With PBEsol, we obtain for BiPO4(100) (Cmcm) (slab thickness = 3.5 Å) a calculated band gap of 3.17 eV. In experiments on bulk BiPO4 (phase not stated), the band gap is 3.85 eV.
Calculations on ordered Cd0.75Hg0.25S (Amm2) with LDA yield a calculated band gap of 0.52 eV.
Calculations on GeSb2Se4 (R3m) with HSE03 yield a calculated band gap of 0.31 eV.
With HISS, we obtain for a (100) film of Ca2AlF8 (about 13 Å thick (on the ordered crystal's own axes), with Sr for the outermost Ca) a calculated band gap of 0.00 eV.
With HSE12s, we obtain for the (001) surface of VGe2O6 (C2/c) (10.4 Å film) (remark: doubtful: the run may have ended in a false, metastable or unconverged electronic or spin state) a calculated band gap of 0.00 eV.
Calculations on a (001)-oriented film of CaNiIn2 (thickness ~8 Å, Cd replacing the outermost In atoms) with HSE06 yield a calculated band gap of 0.00 eV.
Calculations on Mo2W2ReS9Te (Cm) with r²SCAN yield a calculated band gap of 0.00 eV.
Calculations on ordered In0.5Ga1.5NSb(010) (Cm) (slab thickness = 7.6 Å) with r2SCAN+SOC yield a calculated band gap of 0.96 eV.
With HISS, we obtain for ordered Ga0.6Al0.4Sb(100) (C2) (slab thickness = 19.4 Å) a calculated band gap of 1.19 eV. Experiment gives Ga0.6Al0.4Sb (alloy, F-43m) a band gap of 1.16 eV (300 K, cast ingot, p-type 8.6e17 to 2.8e18 cm-3, optical).
Calculations on CuFe2S3(010) (Pnma) (slab thickness = 9.6 Å) with LDA yield a calculated band gap of 0.00 eV.
With PBEsol, we obtain for HfPdSb(010) (Pnma) (slab thickness = 8.7 Å) a calculated band gap of 0.00 eV.
Calculations on TiAs(001) (P213) (slab thickness = 12.5 Å) with HSE06 yield a calculated band gap of 0.00 eV. Experimentally, bulk TiAs (P63/mmc) has a band gap of 0 eV (metallic, no gap).
Calculations on Ga2GeO5 (Cmcm) with PBEsol yield a calculated band gap of 2.62 eV.
Calculations on Y4CuIn(110) (P21/m) (slab thickness = 8.3 Å) with HISS yield a calculated band gap of 0.00 eV.
Calculations on the (010) surface of In2Ga2P3As (Cm) (4.0 Å film) with HSE06 yield a calculated band gap of 2.60 eV.
Calculations on a sheet of Cu2Sb2S5 (C2/m) (2 layers) with HSE06+D3(BJ) yield a calculated band gap of 0.00 eV.
Calculations on ordered Mg0.4Cd0.2Zn0.4Te (I-4m2) with HSE03 yield a calculated band gap of 2.07 eV.
With HSEsol, we obtain for ScRh4In3 (C2/m) a calculated band gap of 0.00 eV.
Calculations on Pd2Al(001) (Pnma) (slab thickness = 7.8 Å) with HSE03 yield a calculated band gap of 0.00 eV.
Calculations on Ag2GaS3(010) (Cc) (slab thickness = 12.0 Å) with HSE06 yield a calculated band gap of 0.00 eV.
Calculations on ordered In0.5Al0.5S (C2/m) with HSE06 yield a calculated band gap of 0.00 eV.
With HSE06, we obtain for the (100) surface of NiBi4 (P4/nbm) (9.7 Å film) a calculated band gap of 0.00 eV.
Calculations on ZrRh2(100) (Pnma) (slab thickness = 5.5 Å) with HSEsol yield a calculated band gap of 0.00 eV.
Calculations on Pt8CuAg (P4/m) with r2SCAN+SOC yield a calculated band gap of 0.00 eV.
Calculations on ZnGa2Po4 (I-42m) with r²SCAN (remark: doubtful: so small a gap may close between the k-points) yield a calculated band gap of 0.04 eV.
With PBEsol, we obtain for Nb5IrRh4(101) (P4/mmm) (slab thickness = 5.6 Å) a calculated band gap of 0.00 eV.
With r²SCAN, we obtain for KAgF3 (Pnma) a calculated band gap of 0.00 eV.
With HISS, we obtain for Ag2PbBr4 (C2/m) a calculated band gap of 3.88 eV.
Calculations on ζ-Fe2N-type CV2(110) (slab thickness = 7.1 Å) with HSEsol yield a calculated band gap of 0.00 eV. Experimentally, bulk VC0.5 (alloy, orthorhombic, Pbcn) has a band gap of 0 eV (a metal, no gap).
With HSE06, we obtain for Ta2Co3Cu3 (Cm) a calculated band gap of 0.00 eV.
Calculations on Sr2Pt3Zn6(10-10) (P-62m) (slab thickness = 6.7 Å) with r²SCAN yield a calculated band gap of 0.00 eV.
With r²SCAN, we obtain for RuCoGa2 (Fm-3m) a calculated band gap of 0.00 eV.